Simulation summary

Al2BiLaO6 [No. 164], on the lattice of LaYAl2O6 by DFT-PBEsol → median energy of the optical transitions 7.905 eV
Sc2SnSe [Cmcm] by SOGGA11 → formation energy -1.28 eV per atom
CuC2N3 [No. 62], +2% biaxial strain in the (001) plane by DFT-r2SCAN → lattice constant a 15.67 Å, lattice constant b 3.548 Å, lattice constant c 5.981 Å, density 2.589 g/cm³, mean distance to the nearest neighbour 1.297 Å, shortest distance from Cu to its first shell of neighbours 1.808 Å
CdNi4Ca4 [No. 12] by r2SCAN+rVV10 → formation energy -0.11 eV per atom
SnHgPb2S4 [No. 166] by DFT-HSE06 → formation energy -0.37 eV per atom
TiPdSi2 [P4/mmm], +1% biaxial strain in the (001) plane by r2SCAN+rVV10 → density of states within about 0.2 eV of the Fermi level 0.449 states/eV per atom, mean Fermi velocity 4.593 10⁵ m/s
VPO5 [No. 135], +1% uniaxial strain along [001] by DFT-r2SCAN → hole mass (harmonic mean over directions) 4.657 m_e, energy relative to the unstrained cell 0.721 meV/atom, uniaxial stress, positive in tension 1.826 GPa
B1 CdO, +0.8% biaxial strain in the (001) plane by PET-OMat-S (machine-learned potential) → volume 13.8 Å³ per atom [measured: unstrained CdO (Fm-3m): volume = 12.95 Å³/atom (diffraction)]
PbCdAu2S3Te [No. 8], on the lattice of Ag2CdPbS3Te by DFT-r2SCAN → Poisson's ratio (Hill average) 0.444, longitudinal speed of sound in a polycrystal 2.291 km/s, transverse speed of sound in a polycrystal 0.728 km/s, elastic Debye temperature 81.94 K
SnCdZn2Ca2Ba [No. 160] by DFT-r2SCAN → density 4.716 g/cm³, mean distance to the nearest neighbour 3.001 Å, lattice constant a 4.797 Å, lattice constant c 30.70 Å, mean distance from the Sn site to its 3 nearest neighbours 2.792 Å
Pt2Co3Fe3 [No. 99] by DFT-PBEsol → net magnetic moment 1.74 μB per atom
wurtzite CdTe, -1.6% biaxial strain in the (10-10) plane by DFT-PBEsol → calculated smallest direct gap 0.725 eV [measured: CdTe (P63mc): band gap = 1.47 eV (film, UV-Vis absorption)]
Ta2HfGe2 [No. 127] by DFT-HSE06 → density of states within about 0.2 eV of the Fermi level 0.175 states/eV per atom
AuPd2Lu2YMg3 [No. 38] by DFT-HSE06 (remark: doubtful: it includes the strain energy of another functional's geometry) → formation energy -0.74 eV per atom
Pt7LiCu4 [Pmm2] by DFT-HSE06 (remark: doubtful: it includes the strain energy of another functional's geometry) → formation energy -0.25 eV per atom
NbLaP2 [No. 166], on the lattice of LaHfP2 by DFT-PBEsol → mean distance to the nearest neighbour 2.697 Å, mean distance from the Nb site to its 6 nearest neighbours 2.615 Å